DFT results

vdW-DF-cx run on IrCoPbO6 [P-31m] finished: calculated band-gap energy = 0.0 eV
MS-B86bl run on Gd₂PtAl₄Si₂ [I4/mmm, No. 139] finished: calculated band-gap energy = 0.0 eV
OFR2 run on SrPtIn₆ [P4/mmm, No. 123] finished: calculated band-gap energy = 0.0 eV
revTPSS run on Mo₄Ru₂NiAl₉ [P4mm, No. 99] finished: calculated band-gap energy = 0.0 eV
DFT (r2SCAN) run on Ti₄NiAg [P4/mmm, No. 123], +2% biaxial (110) strain at constant perpendicular cell length finished: calculated band-gap energy = 0.0 eV
HSE06+D3(BJ) run on C₆H₂B₂Cl₂Se₄ [P1̄, No. 2] finished: calculated band-gap energy = 3.9 eV
DD-r²SCANH run on CH₃GeNO [Pnma, No. 62], at 6 gigapascals finished: calculated band-gap energy = 8.0 eV
hybrid DFT (HSE06) run on KC2N2I [C2/m], +1% uniaxial strain along [010] finished: calculated band-gap energy = 5.9 eV
hybrid DFT (HSE06) run on Au₈Ag [I4/mmm, No. 139], -1% axial strain in the [110] direction finished: calculated band-gap energy = 0.0 eV
DFT (PBEsol) run on Li2TaNbO6 [Imm2] finished: calculated band-gap energy = 2.5 eV
mBEEF run on Y₃NbO₇ [Pnma, No. 62] finished: calculated band-gap energy = 3.5 eV
hybrid DFT (HSE06) run on GaAl₂Sb₃ [P3m1, No. 156] finished: calculated band-gap energy = 1.1 eV
hybrid DFT (HSE06) run on SnAs4Se7 [P-3m1], on the lattice of SnSb4Se7 (remark: doubtful) finished: calculated band-gap energy = 0.3 eV
MS0 run on SnPt₃S₃Se₅ [Pm, No. 6], +2% biaxial (001) strain at constant perpendicular cell length finished: calculated band-gap energy = 0.5 eV
evGW0@r²SCAN run on Mg₃BN₃ [P4/mmm, No. 123] finished: calculated band-gap energy = 1.9 eV
DFT (PBEsol) run on wurtzite BP, +4.5% shear deformation between [11̄00] and [112̄0] finished: calculated band-gap energy = 0.4 eV [measured: unstrained BP (F-43m): band gap 2.0 eV (298 K)]
hybrid DFT (HSE06) run on Cs2AgAuTe2 [P-6m2] finished: calculated band-gap energy = 0.0 eV
HISS run on Zr3NbFe2 [P4/mmm], on the lattice of Ti3NbFe2 finished: calculated band-gap energy = 0.0 eV
M11 run on SrMnCl4 [P2/m] finished: calculated band-gap energy = 10.3 eV
PBEsol+DMFT run on B2 RuAl finished: calculated band-gap energy = 0.0 eV [measured: band gap 0 eV (metallic, no gap)]
MS1 run on V4NbGa3 [I4/mmm] finished: calculated band-gap energy = 0.0 eV
optB88-vdW run on LiUFe₄Sb₄ [Cmmm, No. 65] finished: calculated band-gap energy = 0.0 eV
hybrid DFT (HSE06) run on wolframite-type GaTaO₄, ε_biax = +1% in the (010) plane finished: calculated band-gap energy = 5.1 eV [measured: unstrained GaTaO4 (P2/c): band gap 4.61 eV (powder, diffuse reflectance)]
DFT (r2SCAN) run on CoFe₆ [R3̄m, No. 166], lattice fixed to that of CoCu₆ finished: calculated band-gap energy = 0.0 eV
hybrid DFT (HSE06) run on ScB₂N₃ [Amm2, No. 38] finished: calculated band-gap energy = 1.1 eV
hybrid DFT (HSE06) run on TiVCSi [P3̄m1, No. 164], -0.8% axial strain in the [0001] direction finished: calculated band-gap energy = 0.0 eV
HISS+SOC run on ScPt₅Sb [P4/mmm, No. 123], +2.4% axial strain in the [100] direction finished: calculated band-gap energy = 0.0 eV
PBEsol+DMFT run on Pt₂NiPdTe₈ [P1̄, No. 2] finished: calculated band-gap energy = 0.0 eV
HISS run on C2H9N5S7 [P-1] finished: calculated band-gap energy = 1.8 eV
HSE12s run on Fe₂Rh₈Zn₂SnPb₃ [I4/mmm, No. 139], +1.6% axial strain in the [001] direction finished: calculated band-gap energy = 0.0 eV
GW (G0W0@HSE06) run on Nb₂O₅ [P1̄, No. 2], at 8 gigapascals finished: calculated band-gap energy = 3.8 eV [measured: Nb2O5 (phase not stated): band gap 3.4 eV (n-type)]
AM05 run on In4Sb3Se [Pmm2], on the lattice of Sc4Sb3Se finished: calculated band-gap energy = 0.0 eV